Simulation summary

* Sn5Ge5Si2 (space group Pm): r²SCAN-L density of states within about 0.4 eV of the Fermi level 0.056 states/eV per atom
* SrMg4Ga2 (space group Cmmm), (100) surface, 4.5 Å film: GGA-PBEsol (remark: doubtful) density of states within about 0.2 eV of the Fermi level 0.653 states/eV per atom
* EuNiSi2 (space group Cmcm): r2SCAN meta-GGA (remark: not the ground state) density of states within about 0.4 eV of the Fermi level 1.537 states/eV per atom, spin polarisation near the Fermi level 73.90 %, largest spin moment on one atom 6.679 μB
* Fe₇Co (space group #139): MEAM (force field) volume 11.7 Å³/atom
* InGa₃P₃Sb (space group #25), neutral interstitial Ga, 32-atom simulation cell, with respect to the elemental phases: GGA-PBEsol defect formation energy 2.36 eV
* Hf₂CSb (space group #166): rev-vdW-DF2 calculated band gap 0.00 eV
* Hf₃Ti₂Ge₃ (space group #193), Ga on the Ge site, 1 out of 12: GGA-PBEsol density of states within about 0.4 eV of the Fermi level 0.555 states/eV per atom
* Cd2HgTe3 (space group Cc), Pb substituting for Hg, 1 in 6: HSE06 hybrid DFT substitution energy 0.36 eV
* Pt₂Ni₆Ge₃Si₅ (space group #6), neutral interstitial B, 32-atom simulation cell, with respect to the elemental phases: GGA-PBEsol defect formation energy 1.83 eV
* TaMo6 (space group R-3), (11-20) surface, 17.6 Å film: r2SCAN meta-GGA surface energy 3.29 J/m2
* Sc₃BiTe₂ (space group #71), (001) face, d_slab = 18.6 Å: optB86b-vdW work function 3.40 eV
* PtNi₆Zn₂ (space group #12), (100) face, d_slab = 3.8 Å: PBEsol+DMFT largest lasting moment of a d shell in the paramagnet 0.705 μB, largest instantaneous moment of a d shell 1.027 μB, mass enhancement of the quasiparticles 4.176
* Cs3Li3As2 (space group R-3m), S substituting for As, 1 in 8: GGA-PBEsol (remark: doubtful) mean distance from the doped site to its 3 nearest neighbours 2.323 Å
* Au3Zn (space group P-6m2): SevenNet-0 (machine-learned potential) volume 17.6 Å³/atom; vs expt.: Au3Zn (Cmce): volume 16.26 Å³/atom (diffraction)
* MgLa₂Co₂ (space group #12), (100) face, d_slab = 8.7 Å: GGA-PBEsol surface energy 0.97 J/m2
* ScAgSnS4 (space group Imma): r2SCAN meta-GGA lattice constant a 7.576 Å, lattice constant b 7.636 Å, lattice constant c 10.78 Å
* ScTi₂Al₄ (space group #139): r²SCAN+SOC density of states within about 0.4 eV of the Fermi level 0.826 states/eV per atom
* Ti₃Ir₂NiInAl₂ (space group #38), (010) face, d_slab = 12.5 Å: GGA-PBEsol density of states within about 0.2 eV of the Fermi level 0.815 states/eV per atom
* As₉Se₂S₄ (space group #2): MS-B86bl (remark: doubtful: it includes the strain energy of another functional's geometry) energy of formation 0.08 eV/atom
* Fe₂Si (space group #164): r2SCAN meta-GGA (remark: doubtful) largest spin moment on one atom 2.773 μB
* AgZnGa (space group P3m1), Al substituting for Ga, 1 in 9: WC (remark: doubtful) density of states within about 0.4 eV of the Fermi level 0.342 states/eV per atom
* TaNbO₅ (space group #6), neutral interstitial Li, 28-atom simulation cell, with respect to the elemental phases: SevenNet-l3i5 (machine-learned potential) defect formation energy -1.88 eV
* Cs₂SnCl₃Br (space group #107), (100) face, d_slab = 5.5 Å: r2SCAN meta-GGA surface energy 0.09 J/m2
* Hg₃ZnS₂Se₂ (space group #35), neutral S-site vacancy, supercell of 32 atoms: r²SCAN-L calculated widest gap near the Fermi level 0.908 eV, calculated gap between filled and empty levels 0.908 eV